{"compound": "caesium chloride (CsCl)", "space_group": "Pm-3m, #221", "system": "(110) surface plane, film thickness 11.2 Å", "method": "HSE06@PBE", "ionization energy [eV]": 6.44, "experiment": "CsCl (Pm-3m): ionisation energy = 7.71 eV (photoelectric threshold)"}
{"compound": "GaIn2As2Sb", "space_group": "Imm2, #44", "system": "(100) surface plane, film thickness 4.3 Å", "method": "vdW-DF2", "electron affinity [eV]": 3.72}
{"compound": "B2 NiAl", "space_group": "Pm-3m", "system": "(110) surface, 8.0 Å film", "method": "LDA", "surface energy [J/m2]": 1.87}
{"compound": "Hf5C3N2", "space_group": "C2/m, #12", "system": "carbon-site sulfur (SC) (site 1 of 2), 1 of 9 replaced", "method": "LAK", "remark": "doubtful: it includes the strain energy of another functional's geometry", "substitution energy [eV]": 0.37}
{"compound": "rutile tin(IV) oxide", "space_group": "P4_2/mnm, #136", "system": "(100) surface plane, film thickness 11.9 Å", "method": "HSE06@PBE", "ionization energy [eV]": 9.30, "experiment": "SnO2 (P42/mnm): ionisation energy = 7.9 eV (valence band maximum relative to vacuum)"}
{"compound": "Al4CuIr", "space_group": "I422, #97", "method": "PBE", "bulk modulus [GPa]": 128}
{"compound": "Sn2NBr", "space_group": "Pmn2_1, #31", "method": "SCAN", "mean electron mass [m_e]": 0.22}
{"compound": "AlInCO", "space_group": "P3m1, #156", "system": "(11-20) surface plane, film thickness 8.5 Å", "method": "PBEsol", "work function [eV]": 4.41}
{"compound": "IrAl3", "space_group": "P6_3/mmc, #194", "system": "aluminum-site molybdenum (MoAl), 1 of 36 replaced", "method": "revPBE", "remark": "doubtful: it includes the strain energy of another functional's geometry", "substitution energy [eV]": -0.10}
{"compound": "L10 GaMn", "system": "(101) surface plane, film thickness 10.9 Å", "method": "SevenNet-0 (machine-learned potential)", "surface energy [J/m2]": 1.25}
{"compound": "NbWS3Te", "space_group": "P3m1", "system": "neutral S vacancy (site 2 of 3), 24-atom cell", "method": "LDA", "density of states within about 0.4 eV of the Fermi level [states/eV per atom]": 0.364}
{"compound": "WMo", "space_group": "Cmme", "system": "(110) surface, 6.4 Å film", "method": "PBEsol", "mean distance to the nearest neighbour [Å]": 2.597, "distance between the film's outermost nuclei [Å]": 4.842, "shortest distance between two atoms [Å]": 2.554}
{"compound": "Mn2WB4", "space_group": "Immm, #71", "system": "(010) surface plane, film thickness 6.2 Å", "method": "PBE", "mean distance to the nearest neighbour [Å]": 1.946, "distance between the film's outermost nuclei [Å]": 4.738, "shortest distance between two atoms [Å]": 1.754}
{"compound": "AlBN2", "space_group": "Amm2, #38", "method": "rVV10", "theoretical band gap [eV]": 2.87}
{"compound": "GaCsS2-mC16", "system": "(001) surface plane, film thickness 8.3 Å", "method": "r2SCAN", "electron affinity [eV]": 2.36}
{"compound": "CdMgSe2", "space_group": "P3m1, #156", "method": "PBE+D3(BJ)", "remark": "doubtful: it includes the strain energy of another functional's geometry", "energy of formation [eV/atom]": -0.88}
{"compound": "BiSbSeTe2", "space_group": "C2/m", "system": "sheet, 2 layers", "method": "PBE+D3(BJ)", "ionization energy [eV]": 4.89}
{"compound": "Ga2InAs3", "space_group": "R3, #146", "system": "indium-site titanium (TiIn) (site 2 of 2), 1 of 4 replaced", "method": "PBEsol", "remark": "doubtful: the moment doesn't fit the electron count, so bands are partly filled on this k-mesh", "net spin moment of the cell [μB]": 0.883, "largest spin moment on one atom [μB]": 0.622}
{"compound": "MgGeCS", "space_group": "Pmm2", "system": "neutral S-on-Ge antisite, 32-atom cell, from the pure elements", "method": "r2SCAN", "defect formation energy [eV]": 1.90}
{"compound": "Si2GeSn", "space_group": "P3m1, #156", "system": "(11-20) surface plane, 8.2 Å thick hydrogen-passivated film", "method": "AM05", "electron affinity [eV]": 3.19}
{"compound": "GdYSb2", "space_group": "R-3m", "method": "PET-OMat-S (machine-learned potential)", "elastic constant C44 [GPa]": 44.45, "Poisson's ratio (Hill average)": 0.269, "longitudinal speed of sound in a polycrystal [km/s]": 3.778, "transverse speed of sound in a polycrystal [km/s]": 2.124, "elastic Debye temperature [K]": 225.4}
{"compound": "BeGeAs2", "space_group": "R3m, #160", "system": "(11-20) surface plane, film thickness 9.7 Å", "method": "PBE", "electron affinity [eV]": 4.81}
{"compound": "bcc elemental tantalum", "method": "PBEsol", "volume [Å³/atom]": 17.7, "experiment": "volume = 18.06 Å³/atom (diffraction)"}
{"compound": "iron diiodide (FeI2)", "space_group": "P-3m1, #164", "system": "freestanding sheet, 3L", "method": "LDA", "density of states within about 0.2 eV of the Fermi level [states/eV per atom]": 1.301, "spin polarisation near the Fermi level [%]": -94.94, "largest spin moment on one atom [μB]": 3.383}